DFT results

Crystal & Symmetry & System & Theory & Remark & Highest optical phonon frequency at Γ [cm^-1] & measured \\
\hline
Pb3In2Mg3 & Immm & - & PET-OMAD-S (machine-learned potential) & without LO-TO splitting & 169 & - \\
InPO4 & P6222 & - & WC & without LO-TO splitting & 1155 & - \\
Cs2AgBiBr6 (CABB) & Fm-3m & biaxial ε_∥ = +1.2%, (001) plane & DFT-PBEsol & without LO-TO splitting & 172 & unstrained Cs2AgBiBr6 (Fm-3m): highest zone-centre phonon = 177.3 cm⁻¹ (single crystal, multi-wavelength Raman spectroscopy) \\
CuMgS2 & P3m1 & - & DFT (LDA) & without LO-TO splitting & 376 & - \\
Pb3Sn3S2Se4 & P-3m1 & - & DFT-PBEsol & without LO-TO splitting & 225 & - \\
InGa3BBi5 & R3m & - & PET-MAD-S 1.6 (machine-learned potential) & without LO-TO splitting & 450 & - \\
Ni3CoCaO8 & R-3m & - & CHGNet 0.3.0 (machine-learned potential) & without LO-TO splitting & 588 & - \\
Pb3Hg2SSe4 & R3m & - & PET-MAD-S 1.6 (machine-learned potential) & without LO-TO splitting & 180 & - \\
Pb3Sn2HgTe6 & C2/m & - & PET-MAD-S 1.6 (machine-learned potential) & without LO-TO splitting & 108 & - \\
SnBi2HfO6 & R3 & - & DFT-PBEsol & without LO-TO splitting & 597 & - \\
NbS2H & R3m & - & rVV10 & without LO-TO splitting & 1355 & - \\
SrCd2As2 & P-3m1 & -0.8% uniaxial strain along [0001] & DFT (LDA) & without LO-TO splitting & 182 & - \\
Na2ZnSnCl6 & R3 & - & DFT-PBEsol & without LO-TO splitting & 258 & - \\
PdAg2O2 & Immm & biaxial ε_∥ = +1%, (010) plane & DFT (LDA) & without LO-TO splitting & 489 & - \\
CuMgBa6 & I4/mmm & - & PET-OMat-S (machine-learned potential) & without LO-TO splitting & 163 & - \\
Al7N5As2 & R3m & - & MACE-MPA-0 (machine-learned potential) & without LO-TO splitting & 790 & - \\
SnCoCuAg & Pmmm & applied [010]–[100] shear of +3% & DFT-r2SCAN & without LO-TO splitting & 218 & - \\
AgCu & P4/mmm & - & SevenNet-l3i5 (machine-learned potential) & without LO-TO splitting & 189 & - \\
Ti5C4O & R-3m & - & MACE-MPA-0 (machine-learned potential) & without LO-TO splitting & 686 & - \\
Bi2LaLi2K & P-3m1 & - & PET-OMAD-S (machine-learned potential) & without LO-TO splitting & 338 & - \\
Li2CsAsO4 & I-42m & - & MACE-MPA-0+D3(BJ) (machine-learned potential) & without LO-TO splitting & 769 & - \\
Mo5W4Ta & P4/mmm & - & MACE-MPA-0 (machine-learned potential) & without LO-TO splitting & 258 & - \\
FeCr5 & Cmmm & - & PET-OMat-S (machine-learned potential) & without LO-TO splitting & 307 & - \\
Al6MnLa & P4/mmm & - & DFT-r2SCAN & without LO-TO splitting & 400 & - \\
PtHf2Ge & P2_1/m & - & SevenNet-0 (machine-learned potential) & without LO-TO splitting & 204 & - \\
CClN & Pmmn & under 1.5 GPa & PET-OMat-S+D3(BJ) (machine-learned potential) & without LO-TO splitting & 2249 & CClN (Pmmn) at ambient pressure: highest zone-centre phonon = 2210 cm⁻¹ (polycrystal, 78 K, Raman) \\
HfOS (hafnium oxysulfide) & P2_13 & ε_[001] = -3%, uniaxial & DFT-r2SCAN & without LO-TO splitting & 615 & - \\
SnPd3Sr4 & Pmm2 & - & PET-OMat-S (machine-learned potential) & without LO-TO splitting & 161 & - \\
ReAg3F7 & Cm & - & SevenNet-0 (machine-learned potential) & without LO-TO splitting & 535 & - \\
Sn2MoHfS8 & C2/m & - & PET-OMAD-S (machine-learned potential) & without LO-TO splitting & 333 & - \\
Fe8Ta3Mg & R3m & - & EAM (force field) & without LO-TO splitting & 420 & - \\
Zn3Hg3SeTe5 & P3m1 & - & PET-MAD-S 1.6 (machine-learned potential) & without LO-TO splitting & 215 & - \\